Compound  Symmetry  Case  Functional  Remark  Result  observed
cobalt aluminum selenide Co3Al2Se6  R3, No. 146  spins up-up-down  DFT-PBEsol  -  density of states within about 0.4 eV of the Fermi level 0.677 states/eV per atom; spin polarisation near the Fermi level -12.38 %; largest spin moment on one atom 1.557 μB; energy relative to the parallel start -39.38 meV per Co atom  -
PtNa2C6N6  P-31m, No. 162  +0.5% biaxial strain in the (0001) plane  PET-OMAD-S (machine-learned potential)  -  energy relative to the unstrained cell 0.047 meV/atom; mean in-plane stress, positive in tension 0.095 GPa  -
magnesium cadmium zinc selenide Mg3Cd2ZnSe6  P-4m2, No. 115  -  DFT-HSE06  -  formation energy -1.10 eV/atom  -
Cu2SiTe3  Cm  Imm2 order  DFT-HSE06  -  calculated band gap 0.00 eV  -
Hf3In2YC5N  P1, No. 1  -  DFT-PBEsol  -  density of states within about 0.4 eV of the Fermi level 0.396 states/eV per atom  -
magnesium tin hydride MgSnH6  R-3, No. 148  -  DFT-HSE06  -  calculated smallest direct gap 1.946 eV; shear modulus (Hill average) 23.53 GPa; Young's modulus (Hill average) 49.20 GPa; elastic constant C11 41.92 GPa; elastic constant C12 -8.70 GPa; elastic constant C13 12.06 GPa  -
TaYN2O  P4mm, No. 99  at 10 GPa  DFT-r2SCAN  -  volume 12.6 Å³/atom  -
γ-TaNO  -  +2.25% shear strain between [100] and [010]  DFT-r2SCAN  -  energy relative to the unstrained cell 1.343 meV/atom; shear stress 1.418 GPa  -
SbI3Cl8  P-1, No. 2  -  rev-vdW-DF2  -  mean electron effective mass 1.91 m_e  -
Co-Au-Cu-Bi compound CoAuCuBi3  P-3m1, No. 164  -  DFT-r2SCAN  -  lattice constant a 4.338 Å; lattice constant c 16.07 Å; density 12.01 g/cm³; mean distance to the nearest neighbour 2.695 Å; shortest distance from Co to its first shell of neighbours 2.541 Å; longest distance from Co to its first shell of neighbours 2.771 Å  -
NiTa2Se6  C2/m  at 1 GPa  r2SCAN+rVV10  -  density of states within about 0.2 eV of the Fermi level 0.164 states/eV per atom  -
body-centered tetragonal In  -  -  DFT-r2SCAN  doubtful: the cell's symmetry or starting geometry may have kept it from a lower structure  elastic constant C11 65.72 GPa; elastic constant C12 56.74 GPa; elastic constant C13 48.54 GPa; elastic constant C33 47.17 GPa; elastic constant C44 8.18 GPa  C11 44.5 GPa (single crystal, 293 K), C12 39.44 GPa (tetragonal), C13 40.5 GPa (single crystal, 293 K), C33 44.4 GPa (single crystal, 293 K), C44 6.52 GPa (tetragonal, single crystal)
Os4Pt5  I4/mmm  -  DFT-HSE06  -  formation energy 0.08 eV/atom  -
hafnium ruthenium germanide HfRuGe  Pnma, No. 62  -  DFT-r2SCAN  -  lattice constant a 6.432 Å; lattice constant b 4.136 Å; lattice constant c 7.409 Å; density 11.87 g/cm³; mean distance to the nearest neighbour 2.591 Å; shortest distance from Ru to its first shell of neighbours 2.473 Å  -
Hg3STe2  Imm2, No. 44  -  DFT-PBEsol  -  lowest optical phonon at the zone centre (negative if imaginary) 20.93 cm⁻¹  -
half-Heusler TiPtGe  F-43m  -  DFT-PBEsol  -  hole mass (harmonic mean over directions) 0.646 m_e  -
Nb-W compound NbW4  I4/m, No. 87  -  PET-OMat-S (machine-learned potential)  -  formation energy -0.04 eV/atom  -
Co-Ni compound CoNi  P-3m1, No. 164  -  DFT-PBEsol  -  net magnetic moment 1.12 μB/atom  Co0.5Ni0.5 (alloy, fcc, Fm-3m): saturation moment per atom 1.173 μB (298 K)
Be2Si2NAs3  C2, No. 5  -  DFT-r2SCAN  doubtful  hole mass (harmonic mean over directions) 0.665 m_e  -
Ti3GeO  Cmcm, No. 63  -  DFT-r2SCAN  -  formation energy -1.56 eV/atom  -
chromium silicide Cr7Si  I4/mmm, No. 139  -  SOGGA11  doubtful: it includes the strain energy of another functional's geometry  formation energy -0.02 eV/atom  -
SeO2Cl2  Fdd2, No. 43  -  GLLB-SC  doubtful  hole mass (harmonic mean over directions) 4.059 m_e  -
SiO2  P6322, No. 182  -0.8% uniaxial strain along [0001]  r2SCAN+D4  -  volume 15.6 Å³/atom  unstrained SiO2 (P3221): volume 12.56 Å³/atom (diffraction)
Bi2RuFeO6  C2/m  -  MACE-MPA-0 (machine-learned potential)  -  lowest optical phonon at the zone centre (negative if imaginary) -189.3 cm⁻¹  -
bismuth indium fluoride BiInF6  P-3, No. 147  -  DFT-PBEsol  -  calculated band gap 2.84 eV  -
aluminum gallium sulfide AlGaS2  Cm, No. 8  on the lattice of AlGaSe2  r2SCAN+D3(BJ)  -  hole mass (harmonic mean over directions) 0.833 m_e  -
C6Cl4S4  P21/c, No. 14  -  HSE06+D3(BJ)  -  mean electron effective mass 1.30 m_e  -
NbWRuCo5  Pmm2  -  MACE-MPA-0 (machine-learned potential)  -  volume 12.4 Å³/atom  -
vanadium telluride VTe  Cmcm, No. 63  -1.2% uniaxial strain along [100]  DFT-PBEsol  -  mean transverse strain 0.503 %  -
nickel niobium sulfide Ni3Nb2S8  P-3m1, No. 164  -  rVV10  not the ground state  net magnetic moment 0.27 μB/atom  -
C14H12N2O4  P-1  at 1.5 GPa  r2SCAN+D3(BJ)  doubtful: the cell's symmetry or starting geometry may have kept it from a lower structure  lattice constant b 8.676 Å; lattice constant c 9.181 Å; density 1.684 g/cm³; change in volume -8.369 %  C14H12N2O4 (P-1): a = 3.804, b = 8.874, c = 9.876 Å (single crystal, 150 K, single-crystal diffraction, on the paper's own axes)
LiLuNiGe  F-43m  -  DFT-r2SCAN  -  elastic constant C44 68.59 GPa; Poisson's ratio (Hill average) 0.259; longitudinal speed of sound in a polycrystal 4.591 km/s; transverse speed of sound in a polycrystal 2.620 km/s; elastic Debye temperature 354.3 K  -